DFT results

We ran DFT (r2SCAN) on Ga3FeZn8O9N3 (120) in P1 and found that its surface formation energy is 1.23 J m⁻².

We ran DFT (r2SCAN) on AlLi3Sb2 in I-42d and found that its net magnetization is 0.00 Bohr magnetons per atom.

When the (110) surface of Y3Fe3Sc2O12 in Ia-3d is calculated with r2SCAN+U, the surface formation energy is 2.21 J m⁻².

When Cr2Fe6CuTe6 in P-1 is calculated with DFT (r2SCAN), the E_f is -0.07 eV per atom.

When Zr2ON2 in C2/m is calculated with DFT (r2SCAN), the density is 6.18 g/cm^3, the formation energy ΔE_cp relative to the most competing phases is 59 meV atom⁻¹ and the cohesion energy is 7.09 eV per atom.

We ran DFT (r2SCAN) on AlCu3Ho3Si2 in Cmc2_1 (remark: 4f moments left out) and found that its net magnetization is 0.00 Bohr magnetons per atom.

We ran G0W0 with spin-orbit coupling on AlLiTe2 in R3 and found that its calculated electronic band gap is 3.65 eV.

When La6UN8 in Fm-3m is calculated with DFT (r2SCAN), the shear modulus is 64 GPa and the Young's modulus is 165 GPa.

When Mn2As in P4/nmm is calculated with DFT (r2SCAN), the volume is 15.7 Å^3/atom. As measured, it has a volume of 14.86 Å³/atom (diffraction).

When CoFeTi2 in Fm-3m is calculated with DFT (r2SCAN), the density is 6.60 g/cm^3, the formation energy ΔE_cp relative to the most competing phases is -1 meV atom⁻¹, the cohesion energy is 5.01 eV per atom and the density of states at the Fermi energy is 0.44 per eV per atom.

We ran r2SCAN+rVV10 on rock-salt ScS in Fm-3m and found that its calculated electronic band gap is 0.00 eV. Experiment gives it a band gap of 0 eV (a metal, no gap).

When Ga2Mn5N (010) in Cmmm is calculated with DFT (r2SCAN), the surface formation energy is 1.05 J m⁻².

We ran r2SCAN+U on Na4Ni7O16 in P-1 and found that its E_f is -1.04 eV per atom.

When V16PtAg8Ca3O48 in P4 is calculated with r2SCANh, the calculated electronic band gap is 2.57 eV.

When InBaI3 in Pnma is calculated with an estimate of Ce³⁺'s light (PBEsol ΔSCF and a learned potential's force constants), the estimated Ce³⁺ Stokes shift is 0.25 eV and the predicted full width at half maximum of each of the two Ce³⁺ emission sub-bands at room temperature is 189 meV.

We ran DFT (r2SCAN) on Li2SrO2 in Pnma and found that its calculated electronic band gap is 4.74 eV.

We ran DFT (r2SCAN) on a neutral V_O center in InBO3 in R3 and found that its M_tot(with vacancy) − M_tot(pristine) is 0.00 Bohr magnetons.

We ran DFT (r2SCAN) on ZrNi4Sn in F-43m and found that its volume is 13.5 Å^3/atom.

When LiF in P6_3/mmc is calculated with hybrid DFT (HSE06), the calculated electronic band gap is 11.51 eV. When LiF (NaCl structure, Fm-3m) is measured, the band gap is 13.6 eV.

When HgAs2O6 in P-31m is calculated with r2SCAN+D4, the bulk modulus B_0 is 151 GPa.

We ran r2SCAN+rVV10 on NbBiRbCs4O3 in Pca2_1 and found that its density is 4.10 g/cm^3, its formation energy ΔE_cp relative to the most competing phases is 83 meV atom⁻¹, its cohesion energy is 3.75 eV per atom and its density of states at the Fermi energy is 0.12 per eV per atom.

When PaCrO5 in P2_1/c is calculated with DFT (r2SCAN), the density is 6.38 g/cm^3, the formation energy ΔE_cp relative to the most competing phases is -7 meV atom⁻¹ and the cohesion energy is 6.30 eV per atom.

When ordered Mg0.2Cd0.8BeSe1.5S0.5 in Pc is calculated with r2SCAN+rVV10, the net magnetization is 0.00 Bohr magnetons per atom.

We ran r2SCANh on Sn6RhGa16SbO40 in P1 and found that its E_f is -1.88 eV per atom.